hexagonal BiVS4 [P-6m2, no. 187], spin-unpolarized
functional: MS2
remark: doubtful
density of states within about 0.4 eV of the Fermi energy: 0.678 states/eV per atom

tetragonal Pb2HfRuO6 [P4/mmm, no. 123]
functional: PBE
cell volume per atom: 13.5 Å³/atom

tetragonal TiNi2AuZn2 [P4mm, no. 99], biaxially strained by -1.6% in the (100) plane
functional: WC
density of states within about 0.2 eV of the Fermi energy: 0.719 states/eV per atom

hexagonal Os [P6_3/mmc, no. 194], (0001) in-plane biaxial strain of +2.25%, no out-of-plane cell relaxation
functional: LDA
density of states within about 0.2 eV of the Fermi energy: 0.609 states/eV per atom
average electron speed at the Fermi level: 7.591 10⁵ m/s

cubic Pb2NbZrO6 [Fm-3m, no. 225], ε_[110] = +1.5%, uniaxial
functional: PBE
density of states within about 0.2 eV of the Fermi energy: 0.388 states/eV per atom
strain-induced change in total energy: 0.805 meV per atom
stress along the uniaxial loading direction (positive for tension): 1.257 GPa

trigonal Te, biaxially strained by +1% in the (0001) plane
functional: PBE+D3(BJ)
lowest zone-center optical phonon frequency (negative if imaginary): 81.05 cm⁻¹

hexagonal SbB3N4 [P-6m2, no. 187], at the lattice parameters of AlB3N4
functional: LDA
density of states within about 0.2 eV of the Fermi energy: 0.204 states/eV per atom

Heusler Ru2FeSn
functional: r2SCAN
cell volume per atom: 14.8 Å³/atom
measured: volume = 14.91 Å³/atom (diffraction)

orthorhombic NaNbO3 [Amm2, no. 38], ε_[010] = -2%, uniaxial
functional: PBE
remark: doubtful
orientationally averaged effective hole mass (harmonic average): 1.605 mₑ

monoclinic TlMn3VO6 [Cm, no. 8]
functional: PBE+U
length of lattice vector a: 5.964 Å
b lattice parameter: 3.509 Å
unit-cell parameter c: 14.60 Å
interaxial angle β in the conventional cell: 97.30 degrees

monoclinic SrZn2N2 [P2/m, no. 10], ε_[100] = +1.6%, uniaxial
functional: r2SCAN
distance from Sr to its farthest first-shell neighbor: 3.453 Å
avg. transverse strain εT: -0.434 %

LuScB2S6 [R-3]
functional: revTPSS
remark: doubtful: the result may have an error that comes from the set-up or the analysis
calculated minimum direct band gap: 2.190 eV

Ba2SrPbHf4O12 [I4/mmm], -2.4% uniaxial strain along [100], other dimensions held
functional: PBE
strain-induced change in total energy: 7.961 meV per atom
stress along the uniaxial loading direction (positive for tension): -7.279 GPa

CuAu-ordered GaP0.5As0.5 [P-4m2, no. 115]
functional: LDA
incompressibility: 79 GPa

ordered W0.5Mo0.5O3, free-standing 2D crystal, in-plane εxx = εyy = +1.6%
functional: HSE06
remark: doubtful
IP: 9.70 eV

CuPt-ordered In0.5Ga0.5Sb, at a pressure of 1 GPa
functional: r2SCAN
cell volume per atom: 31.4 Å³/atom

WP2 [Cmc21]
functional: PBEsol
remark: doubtful: it includes the strain energy of another functional's geometry
ΔE (vs. C2/m phase): -5.10 meV per atom

Pb3Si5C4Ge4 [Pm]
functional: PET-OMAD-S (machine-learned potential)
cell volume per atom: 17.5 Å³/atom

2H-WSe2
functional: optB88-vdW
incompressibility: 48 GPa
measured: bulk modulus = 72 GPa

cubic HfN [Fm-3m, no. 225], at the lattice parameters of NbN
functional: PBEsol
density of states within about 0.2 eV of the Fermi energy: 0.275 states/eV per atom
average electron speed at the Fermi level: 11.75 10⁵ m/s

orthorhombic ordered Ta0.25Nb0.75N [Pmm2, no. 25]
functional: LDA
calculated minimum direct band gap: 0.605 eV

W5Mo2N7 [P-6m2], -2% uniaxial strain along [0001]
functional: PBEsol
cell volume per atom: 10.0 Å³/atom

cubic LiZn3 [Fm-3m, no. 225]
functional: PBE
density of states within about 0.2 eV of the Fermi energy: 0.227 states/eV per atom
average electron speed at the Fermi level: 13.08 10⁵ m/s

tetragonal Al2AsPO8 [I-4, no. 82], biaxially strained by +1.2% in the (001) plane
functional: PBEsol
cell volume per atom: 16.4 Å³/atom